First-principles data

compound & space group & system & method & remark & result & experimental value \\
\hline
NbZn2Ga & P4/mmm & -2.25% uniaxial strain along [100] & HSE06 & - & density of states within about 0.2 eV of the Fermi level 0.177 states/eV per atom; mean Fermi velocity 8.746 10⁵ m/s; energy relative to the unstrained cell 4.858 meV/atom; uniaxial stress, positive in tension -4.707 GPa & - \\
LaHfIr2 & P4/mmm & - & SG4 & without LO-TO splitting & highest zone-center phonon frequency 177 cm-1 & - \\
LuCoC2 & Amm2 & - & N12 & - & calculated band gap 0.00 eV & band gap = 0 eV (a metal, no gap) \\
Al5C3N & P63mc & +1% uniaxial strain along [11-20] & r2SCAN & - & lowest optical phonon at the zone centre (negative if imaginary) 84.63 cm⁻¹; mean electronic relative permittivity 6.499; long-wavelength refractive index (mean over directions) 2.549 & - \\
KTaO3 & Pm-3m & +1% uniaxial strain along [110] & HSE06+BSE & - & refractive index at 589 nm with excitons 2.384 & unstrained KTaO3 (cubic perovskite, Pm-3m): refractive index = 2.24 (at 633 nm, 298 K) \\
Fe2Co3Pt & P4mm & - & PBEsol & doubtful: it relaxed to a cell whose proportions differ from the given one's by over 8% & elastic constant C13 204.5 GPa; elastic constant C33 266.4 GPa; elastic constant C44 143.8 GPa; largest spin moment on one atom 2.738 μB; Poisson's ratio (Hill average) 0.323; longitudinal speed of sound in a polycrystal 5.509 km/s & - \\
BaLaZn3In & P3m1 & - & vdW-DF2 & - & calculated band gap 0.00 eV & - \\
AuIn2 & I4/mcm & - & sX-LDA & - & density of states within about 0.2 eV of the Fermi level 0.300 states/eV per atom & - \\
Ca5MgSSe5 & Cm & - & r2SCANh & - & calculated band gap 3.27 eV & - \\
Ar & Pm-3n & pressure: 6 GPa & LDA & - & volume 22.6 Å³/atom & - \\
Sr2GeO4 & P21/m & - & r2SCAN & - & calculated smallest direct gap 4.391 eV & - \\
K3NbS4 & I-43m & - & PBEsol & - & hole mass (harmonic mean over directions) 1.243 m_e & - \\
ordered K0.5Rb1.5BrClF2 & Amm2 & - & PBEsol & - & transverse speed of sound in a polycrystal 1.564 km/s; elastic Debye temperature 179.2 K & - \\
PbCd5Te2S4 & P1 & - & PET-OMAD-S (machine-learned potential) & - & volume 28.9 Å³/atom & - \\
NbVO5 & Pmn21 & - & MACE-MPA-0+D3(BJ) (machine-learned potential) & doubtful: the cell and its end members may not have kept one structure & energy of mixing from V2O5 and Nb2O5 in the Pmmn structure 12.69 meV/atom & - \\
La2Rh3Ge & R-3m & -3% (0001) biaxial strain & r2SCAN & - & volume 18.3 Å³/atom & - \\